Compound; Symmetry; Case; Theory; Remark; Result; measured
In2Pt; Fm-3m, No. 225; -; LAK; -; V/N 23.2 Å³/atom; volume = 21.37 Å³/atom (diffraction)
AlIn3N4; P-43m, No. 215; -; PBE0@PBE; -; computed lowest direct band-gap energy E_dir 2.127 eV; -
LiZnP; F-43m; -; GW (G₀W₀@PBE); -; computed band gap Eg 1.79 eV; band gap = 2.04 eV (optical measurement at room temperature)
sodium indate (NaInO2); R-3m, No. 166; -; revPBE+D3(BJ); -; computed band gap Eg 1.06 eV; NaInO2 (rhombohedral delafossite, R-3m): band gap = 3.9 eV (powder, diffuse reflectance spectroscopy)
MgO3Zn2; P3m1, No. 156; -; PBE; -; computed band gap Eg 1.32 eV; MgO3Zn2 (alloy, P63mc): band gap = 3.99 eV (film, optical transmission)
AgNb3; Cmmm, No. 65; -; PBEsol; -; "density of states N(E) averaged over approximately EF ± 0.2 eV 0.727 states/eV per atom; average vF 4.492 10⁵ m/s; intraband plasma frequency ωp (isotropic average) 5.690 eV; ρ0λ averaged over transport directions 9.496 10⁻¹⁶ Ω m²"; -
TaNbMo2; Fm-3m; -; r2SCAN; without LO-TO splitting; top zone-centre optical mode 248 cm-1; -
antifluorite dipotassium sulfide; -; -; PET-OMAD-S (machine-learned potential); -; compression modulus 19 GPa; -
hcp ruthenium metal; P6_3/mmc, No. 194; pressurized to 6 GPa; EAM (force field); without LO-TO splitting; top zone-centre optical mode 311 cm-1; -
Au; Fm-3m; -; LDA; -; V/N 16.8 Å³/atom; volume = 16.96 Å³/atom (diffraction)
hcp Mg; P63/mmc; +4.5% biaxial strain in the (10-10) plane; EAM (force field); -; lowest zone-centre optic mode frequency (negative when imaginary) 95.16 cm-1; -
2H-silicon; -; (10-10) in-plane biaxial strain of +3%; r2SCAN; -; "length of lattice vector c 6.526 Å; D_calc 2.212 g/cm³; mean NN distance 2.361 Å; shortest Si nearest-neighbour distance 2.361 Å; longest Si bond length in the first coordination shell 2.429 Å; strain along the (10-10) plane normal -1.198 %"; "unstrained Si (cubic, Fd-3m): density = 2300 kg/m³; unstrained Si (δ, hP4, P63/mmc): a = 3.8, c = 6.28 Å (metastable, decompressed from β-Si)"